PET-OMAD-S (machine-learned potential) run on InGaAlAs₃ (space group No. 156) finished: volume per atom = 24.6 Å3/atom
PBE+U run on Ca₂RuMnO₆ (space group No. 14) finished: volume per atom = 11.6 Å3/atom
EAM (force field) run on Fe6Co5Ni (space group Pmmm) finished: volume per atom = 11.4 Å3/atom
DFT (LDA) run on ordered Sn₀.₃₇₅Si₀.₆₂₅ (space group No. 215) finished: volume per atom = 24.7 Å3/atom
CHGNet 0.3.0+D3(BJ) (machine-learned potential) run on Sr2SnZrO6 (space group P4/mmm), at 6 GPa finished: volume per atom = 13.6 Å3/atom
Stillinger-Weber (force field) run on ordered Cd₀.₇₅Hg₀.₂₅S₀.₂₅Te₀.₇₅ (space group No. 6), +1% equibiaxial strain in (100) finished: volume per atom = 31.8 Å3/atom
PBE+D3 run on B1 AlN finished: volume per atom = 8.3 Å3/atom [experimental value: AlN (P63mc): volume = 10.43 Å³/atom (diffraction)]
DFT-PBEsol run on L12 MnZn₃ (remark: not the ground state) finished: volume per atom = 13.0 Å3/atom [experimental value: volume = 14.38 Å³/atom (diffraction)]